Calculated properties

r2SCAN predicts that the (110) surface of Ca3SnH2 (Cmcm) (6.9 Å film) has a theoretical band gap of 0.0 eV.
PBE+rVV10L predicts that a (110)-oriented zinc-blende indium mononitride surface (12.5 Å film) has a theoretical band gap of 0.3 eV. Experimentally, bulk InN (zincblende, F-43m) has a band gap of 0.61 eV (direct).
PBE0@PBE predicts that Nowotny–Juza lithium zinc phosphide has a theoretical band gap of 2.6 eV. In the lab, it shows a band gap of 2.04 eV (optical measurement at room temperature).
PBEsol gives a (001) thin film of Al1 Mg1 Pt2 (about 10 Å thick (on the ordered crystal's own axes), with Ag for the outermost Mg) a theoretical band gap of 0.0 eV.
LDA predicts that zinc-blende SiGe (F-43m) has a theoretical band gap of 0.5 eV. Measurements on Si0.5Ge0.5 (alloy, amorphous) find an optical gap of 1.43 eV (film, hydrogenated a-Si,Ge:H, about 50 at.% Ge, magnetron sputtered, Tauc plot).
PBE0@PBE gives ordered LiTa₀.₅Nb₀.₅O₃ (R-3) a theoretical band gap of 5.5 eV.
PBE+D3(BJ) gives Be2 Ca1 Ge2 (P4/nmm) a theoretical band gap of 0.0 eV.
GLLB-SC predicts that ordered Ge₀.₂Si₀.₈ (C2/m) has a theoretical band gap of 1.0 eV. In the lab, Ge0.2Si0.8 (alloy, amorphous) shows an optical gap of 1.62 eV (film, hydrogenated (a-Si1-xGex:H), glow discharge).